First-principles data

HSE06+D3(BJ) gives PtTe [R-3m] a volume of 21.3 Å³ per atom. Measurements on it find a volume of 22.65 Å³/atom (diffraction).
DFT-HSE06 predicts that α-vanadium(V) oxide [Pmmn, No. 59] (-1% equibiaxial strain in (001)) has a calculated smallest direct gap of 3.829 eV. Measurements on unstrained V2O5 (Pmmn) find a smallest direct gap of 2.3 eV (powder, diffuse reflectance).
DFT-HSE06 gives antiperovskite tetramanganese nitride (at 3 GPa) a lowest optical phonon at the zone centre (negative if imaginary) of 198.4 cm⁻¹.
rev-vdW-DF2 predicts that SnFe3Ge2 [P6/mmm] (-1.5% uniaxial strain along [11-20], other dimensions held) has a net magnetic moment of 0.65 μB per atom.
AM05 gives intermetallic KNaCaSn [F-43m, No. 216] a hole mass (harmonic mean over directions) of 0.267 m_e.
DFT-r2SCAN gives intermetallic Nb2IrPt5 [I4/mmm, No. 139] (uniaxial strain ∥ [100]: -3%, transverse dimensions constant) (remark: without LO-TO splitting) a highest zone-center phonon frequency of 198 cm⁻¹.
DFT-PBEsol predicts that intermetallic Au2Ga [P6_3/mmc, No. 194] has a density of 13.84 g/cm³, a mean distance to the nearest neighbour of 2.585 Å, a lattice constant a of 3.713 Å, a lattice constant c of 9.316 Å and a mean distance from the Ga site to its 6 nearest neighbours of 2.585 Å.
DFT-r2SCAN gives TaSi2 [Fddd] (+2.25% shear strain between [100] and [001]) a density of states within about 0.2 eV of the Fermi level of 0.238 states/eV per atom, an energy relative to the unstrained cell of 3.494 meV/atom and a shear stress of 3.379 GPa.
DFT-PBEsol predicts that intermetallic ZrCuGaAl [Pmmm, No. 47] (remark: without LO-TO splitting) has a highest zone-center phonon frequency of 338 cm⁻¹.
DFT (LDA) predicts that gamma-InSe [R3m] has a calculated smallest direct gap of 0.174 eV. In the lab, it shows a smallest direct gap of 1.35 eV (rhombohedral).
PET-MAD-S 1.6 (machine-learned potential) predicts that Pb2HfTiSe6 (lead hafnium titanium selenide) [P-1, No. 2] has a formation energy of -1.02 eV per atom.
HSE06+D3 gives CBiO3 [R-3m, No. 166] a calculated smallest direct gap of 2.731 eV.